{"compound": "ordered NiGe0.5Si0.5", "space_group": "Pmn2_1, orthorhombic", "system": "under biaxial strain of -2% in the (001) plane", "method": "DFT-PBEsol", "volume [Å³/atom]": 12}
{"compound": "cubic Heusler Mn3Ge", "method": "revTPSS", "remark": "doubtful", "density of states within about 0.2 eV of the Fermi level [states/eV per atom]": 0.629, "mean Fermi velocity [10⁵ m/s]": 1.955, "spin polarisation near the Fermi level [%]": 97.57, "largest spin moment on one atom [μB]": 2.844, "experimental value": "Mn3Ge (P63/mmc): ordered moment 2.5 μB (for Mn, roughly, at 100 K, by neutron diffraction, on a powder)"}